Mg2CdZnSe4 (P-42m)
functional: DFT (r2SCAN)
static ε_r: 8

LaGa2Cu3O6 (C2/m)
functional: DFT (PBEsol)
remark: doubtful: it relaxed to a cell whose proportions differ from the given one's by over 8%
formation energy per atom: -1.6 eV/atom

tetragonal Sr3Sc2O6 (I4/mmm, no. 139)
functional: DFT (PBEsol)
computed band-gap energy: 2.6 eV

tetragonal NaGaTe2 (I-42d, no. 122)
functional: DFT (r2SCAN)
average volume per atom: 34 A^3/atom

rhombohedral Cd4SSe2Te (R3m, no. 160), in the unit cell of Hg4SSe2Te
functional: r2SCAN+SOC
remark: doubtful: the gap is so narrow that the bands may be crossed or inverted
computed direct band gap: 0.138 eV

trigonal Sc3N2 (P-3m1, no. 164), +1.5% biaxial strain parallel to (0001), zero out-of-plane strain
functional: rSCAN
computed band-gap energy: 0.0 eV

CsLiPbF6 (P312)
functional: DFT (PBEsol)
remark: without LO-TO splitting
top zone-centre optical mode: 488 cm-1

AgRb2GaF6 (P-3m1)
functional: TASK
electron effective mass m*: 0.81 m₀

cubic GeO (P2_13, no. 198)
functional: WC
average volume per atom: 14 A^3/atom

monoclinic AlGa3O6 (Pc, no. 7)
functional: DFT (PBEsol)
static ε_r: 16

monoclinic In3GaTe2SeS (Cm, no. 8)
functional: GW (G₀W₀@HSE06)
computed band-gap energy: 1.5 eV

β-Bi2Pd
functional: DFT (PBEsol)
ρ: 12.04 g cm⁻³
mean nearest-neighbor separation: 2.954 Å
unit-cell edge length a: 3.362 Å
lattice constant c: 12.79 Å
⟨d_NN⟩ (Bi site, 14-fold coordination): 3.456 Å
measured: density = 11.87 g/cm³ (β, X-ray density), a = 3.37, c = 12.96 Å (powder X-ray diffraction)

monoclinic GaGeTe (C2/m, no. 12)
functional: r2SCAN+rVV10
computed band-gap energy: 0.5 eV

tetragonal Ba3Ti2S6 (I4/mmm, no. 139)
functional: PBEsol+SOC
magnetization M: 0.0 Bohr magnetons per atom

cubic Ni7Cu (Fm-3m, no. 225)
functional: hybrid DFT (HSE06)
remark: without LO-TO splitting
top zone-centre optical mode: 290 cm-1

hexagonal Sc3ZnGa3Ge2 (P-62m, no. 189)
functional: HSE12
near-Fermi-level density of states (DOS, window half-width ≈ 0.2 eV): 0.263 states/eV per atom

hexagonal ScAgO2 (P6_3/mmc, no. 194), under biaxial strain of -1% in the (0001) plane
functional: vdW-DF-cx
electron effective mass m*: 0.55 m₀

rhombohedral Cd4PbS4Se (R3m, no. 160)
functional: PET-MAD-S 1.6 (machine-learned potential)
formation energy per atom: -0.7 eV/atom

tetragonal RbKAu4P2 (I-4, no. 82)
functional: DFT (LDA)
electron effective mass m*: 0.10 m₀

MgZnSn (P63/mmc)
functional: PET-OMAD-S (machine-learned potential)
average volume per atom: 20 A^3/atom

trigonal LiLuAg2P2 (P-3m1, no. 164)
functional: MACE-MPA-0 (machine-learned potential)
average volume per atom: 17 A^3/atom

Lu2O2Te (P-3m1)
functional: hybrid DFT (HSE06)
computed direct band gap: 1.159 eV

tetragonal Fe3GaAl2 (P4/mmm, no. 123), under biaxial strain of -1.2% in the (001) plane
functional: DFT (PBEsol)
unit-cell edge length a: 2.817 Å
lattice constant c: 8.644 Å
ρ: 7.052 g cm⁻³
mean nearest-neighbor separation: 2.450 Å
shortest Ga–neighbor distance in the first coordination shell: 2.452 Å
maximum first-shell Ga–neighbour separation r_max: 2.452 Å

MgZn2O3 (P3m1), +3% biaxial strain in the (0001) plane
functional: hybrid DFT (HSE06)
computed band-gap energy: 2.7 eV
measured: MgZn2O3 (alloy, P63mc): band gap = 3.99 eV (film, optical transmission)